Calculated properties

Crystal; Space group; Case; Functional; Result; observed
intermetallic Fe2CoNi3(10-10) surface; P-3m1; 8.5 Å thin film; DFT-PBEsol; "mean NN distance 2.406 angstrom; extent of the slab's atomic coordinates along the surface normal 7.689 angstrom; shortest nearest-neighbor distance 2.375 angstrom"; -
titanium molybdenum carbide (Ti4MoC4); I4/m; -; DFT-PBEsol; E_form -0.8 eV atom⁻¹; -
intermetallic HfPd5Zn; P4/mmm; neutral Pd monovacancy (12-fold site), 28-atom supercell, referenced to the pure elements; DFT (r2SCAN); formation energy E_f 1.7 eV; -
yttrium tantalate; Pmn21; -; hybrid DFT (HSE06); volume per atom 13 Å3/atom; YTaO4 (P2/c): volume 12.22 Å³/atom (diffraction)